Computed values

1. α-germanium: GFN1-xTB (tight binding) volume per atom 24 Å^3/atom; vs experiment: volume 22.64 Å³/atom (298 K, diffraction)
2. ThBiSe [#129]: MACE-MPA-0 (machine-learned potential) volume per atom 29 Å^3/atom